With PET-OMat-S (machine-learned potential), we obtain for ordered Hf<sub>0.25</sub>Ti<sub>0.75</sub>O<sub>2</sub> (Immm) a volume of 11.2 Å³/atom. Calculations on SrB<sub>2</sub>O<sub>3</sub>F<sub>2</sub> (P31m) with r²SCAN yield a volume of 9.9 Å³/atom. Calculations on orthorhombic Ti<sub>3</sub>Sn (at 4 GPa) with PET-OMAD-S (machine-learned potential) (remark: doubtful: it relaxed to a cell whose proportions differ from the given one's by over 8%) yield a volume of 16.7 Å³/atom. With MACE-MPA-0 (machine-learned potential), we obtain for Ge<sub>6</sub>SnS<sub>3</sub>Se<sub>4</sub> (Cm) a volume of 23.2 Å³/atom. With HSE06+D3(BJ), we obtain for YAl<sub>2</sub>B<sub>5</sub>N<sub>8</sub> (P3m1) a volume of 10.4 Å³/atom. With HSE06+D3, we obtain for C20H8O2 (P21/c) a volume of 9.8 Å³/atom. Calculations on Zr4Ag3Pt5Sn4 (P-43m) with PET-OMat-S (machine-learned potential) yield a volume of 19.1 Å³/atom. With HSE06, we obtain for K2NaLaF6 (I4/m) ((001) biaxial strain, ε = +0.75%) a volume of 18.4 Å³/atom. Calculations on Ca<sub>3</sub>Au<sub>2</sub>Hg<sub>2</sub>Sb<sub>4</sub> (P-3m1) with SG4 yield a volume of 26.0 Å³/atom. With PET-OMAD-S (machine-learned potential), we obtain for Na<sub>6</sub>AsPS<sub>8</sub> (Pm) a volume of 26.3 Å³/atom. Calculations on ZnIn2SnAs4 (I-42m) with SG4 yield a volume of 26.5 Å³/atom. Calculations on γ-Ti<sub>3</sub>O<sub>5</sub> (C2/c) (-2.4% uniaxial strain along [100]) with GFN1-xTB (tight binding) yield a volume of 9.4 Å³/atom. When unstrained Ti3O5 (C2/c) is measured, the volume is 10.68 Å³/atom (300 K, diffraction). With PBEsol, we obtain for Co<sub>2</sub>Pt<sub>5</sub>Ni<sub>3</sub> (C2/m) a volume of 12.9 Å³/atom. With rigid-ion Morse (force field), we obtain for Mg<sub>2</sub>SiO<sub>4</sub> (P-3m1) (-2.4% biaxial strain in the (0001) plane) a volume of 10.4 Å³/atom. Experiment gives unstrained Mg2SiO4 (Pnma) a volume of 10.37 Å³/atom (diffraction). Calculations on Zr<sub>4</sub>PSe<sub>5</sub> (C2/m) with HSE06 yield a volume of 22.9 Å³/atom. With Stillinger-Weber (force field), we obtain for ordered Zn<sub>0.4</sub>Cd<sub>0.2</sub>Hg<sub>0.4</sub>Se<sub>0.4</sub>Te<sub>0.6</sub> (P1) (P1 order with 54% unlike pairs) a volume of 29.2 Å³/atom. Calculations on AlW<sub>4</sub> (I4/m) with PET-OMat-S (machine-learned potential) yield a volume of 15.9 Å³/atom. Calculations on CdSiP<sub>2</sub> chalcopyrite with PBEsol yield a volume of 20.8 Å³/atom. Calculations on ordered Hf<sub>0.75</sub>Ti<sub>0.25</sub>O<sub>2</sub> (P-4m2) with SevenNet-l3i5 (machine-learned potential) yield a volume of 11.0 Å³/atom. With r²SCAN, we obtain for TaTiRu<sub>2</sub> (P4/mmm) a volume of 15.1 Å³/atom. With LDA, we obtain for Al<sub>2</sub>CS (I-42d) a volume of 14.9 Å³/atom. Calculations on C<sub>6</sub>H<sub>6</sub>In<sub>2</sub>F<sub>2</sub>O<sub>4</sub> (P-1) (at 1 GPa) with HSE06+D3 yield a volume of 10.5 Å³/atom. With PET-OMAD-S (machine-learned potential), we obtain for GaAl4N2P3 (I-4m2) (+0.5% uniaxial strain along [001]) a volume of 15.7 Å³/atom. With PBEsol, we obtain for AgAlSe2O8 (C2/m) (at 4 GPa) a volume of 12.0 Å³/atom. With PBEsol, we obtain for ordered MgHf<sub>0.5</sub>Zr<sub>0.5</sub>N<sub>2</sub> (P2/m) (-2% biaxial strain in the (001) plane) a volume of 10.8 Å³/atom. Calculations on Co<sub>5</sub>Cu<sub>3</sub> (R-3m) (+0.75% biaxial strain in the (0001) plane) with PET-OMat-S (machine-learned potential) yield a volume of 11.3 Å³/atom. With PET-OMat-S (machine-learned potential), we obtain for MgHfPtZn (P-42m) a volume of 17.3 Å³/atom. With MACE-MPA-0 (machine-learned potential), we obtain for MgInBr3 (Pnma) a volume of 32.3 Å³/atom. As measured, it has a volume of 28.69 Å³/atom (diffraction). With SevenNet-l3i5 (machine-learned potential), we obtain for Sr<sub>3</sub>Pd<sub>3</sub>Ga<sub>2</sub>Sn (Ima2) a volume of 23.6 Å³/atom. Calculations on MgCdZn<sub>4</sub>Se<sub>6</sub> (P3m1) (-0.75% uniaxial strain along [1-100]) with PBEsol yield a volume of 23.9 Å³/atom. Calculations on HgSnGePAs (Pm) with SOGGA yield a volume of 23.4 Å³/atom. With r²SCAN, we obtain for Ca4Bi4O8IBr3 (Cm) (-1% biaxial strain in the (010) plane) a volume of 20.1 Å³/atom.